trigonal InGaAl2N4 in P3m1, no. 156; PET-MAD-S 1.6 (machine-learned potential); average volume per atom: 11.9 A^3/atom
orthorhombic HfZr in Cmmm, no. 65, at 4.5 GPa; r2SCAN+rVV10; average volume per atom: 21.4 A^3/atom
rhombohedral NbTi3C4 in R-3m, no. 166, +2% biaxial strain in the (0001) plane; DFT (LDA); average volume per atom: 10.3 A^3/atom
tetragonal ScPb2SbO6 in P4/mmm, no. 123, P4/mmm order with 33% unlike pairs; SevenNet-l3i5 (machine-learned potential); average volume per atom: 13.7 A^3/atom
orthorhombic NbW2Mo in Imm2, no. 44; PET-OMAD-S (machine-learned potential); average volume per atom: 16.0 A^3/atom
Ga2PAs in Cm, +3% uniaxial strain along [100]; DFT-PBEsol; average volume per atom: 21.7 A^3/atom
Hf2WC3 in I4/mmm; DFT-PBEsol; average volume per atom: 11.4 A^3/atom
trigonal AgIn in P3m1, no. 156, +1.6% biaxial strain in the (0001) plane; DFT-PBEsol; average volume per atom: 20.5 A^3/atom
TbH2 in Fm-3m, -1.5% biaxial strain in the (111) plane; CHGNet 0.3.0 (machine-learned potential) (remark: not the ground state); average volume per atom: 11.8 A^3/atom [measured: unstrained TbH2 (Fm-3m): volume 12.03 Å³/atom (diffraction)]
hexagonal AlBNSb in P-6m2, no. 187; r2SCAN+D3(BJ)+SOC; average volume per atom: 17.0 A^3/atom
monoclinic NiCu4 in C2/m, no. 12, +1% biaxial strain in the (100) plane; DFT (LDA); average volume per atom: 10.8 A^3/atom
tetragonal Au2ZnSnTe4 in I-42m, no. 121; MACE-MPA-0 (machine-learned potential); average volume per atom: 32.8 A^3/atom
cubic InAlO3 in Pm-3m, no. 221, at 6 GPa; SevenNet-0 (machine-learned potential); average volume per atom: 10.0 A^3/atom
Ga3AlN4 in Cm, +3% biaxial strain in the (001) plane; PET-OMat-S+D3(BJ) (machine-learned potential); average volume per atom: 11.6 A^3/atom
trigonal CsAg3O2 in P-3m1, no. 164, +0.8% biaxial strain in the (0001) plane; DFT-PBE; average volume per atom: 27.9 A^3/atom
monoclinic FeCoB in Cm, no. 8, -0.8% uniaxial strain along [010]; DFT-PBEsol; average volume per atom: 8.5 A^3/atom
RuAl2 in I4/mmm, at 20 GPa; TPSS; average volume per atom: 12.6 A^3/atom
orthorhombic Au8S in Immm, no. 71; MACE-MPA-0 (machine-learned potential); average volume per atom: 19.7 A^3/atom
monoclinic HgZn3S2Se2 in Cm, no. 8, +1.5% uniaxial strain along [100]; DFT-r2SCAN; average volume per atom: 22.8 A^3/atom
orthorhombic InB3N2As2 in Pmm2, no. 25; DFT (LDA); average volume per atom: 13.9 A^3/atom
monoclinic GaAlO3 in Cm, no. 8; PET-OMat-S (machine-learned potential); average volume per atom: 10.3 A^3/atom
rhombohedral MgCdInGa3O8 in R3m, no. 160; DFT-PBEsol; average volume per atom: 11.5 A^3/atom
tetragonal Li6ZnO4 in P4_2/nmc, no. 137, +0.5% biaxial strain in the (001) plane; PET-OMAD-S (machine-learned potential); average volume per atom: 8.9 A^3/atom
WC-type VN, +1% uniaxial strain along [1-100]; DFT-PBEsol; average volume per atom: 8.4 A^3/atom [measured: unstrained VN (Fm-3m): volume 8.82 Å³/atom (293 K, diffraction)]